{"formula": "orthorhombic copper(II) telluride", "xc": "HSE06+D3", "cell volume per atom [A^3/atom]": 20.5, "measured": "volume 22.45 Å³/atom (diffraction)"}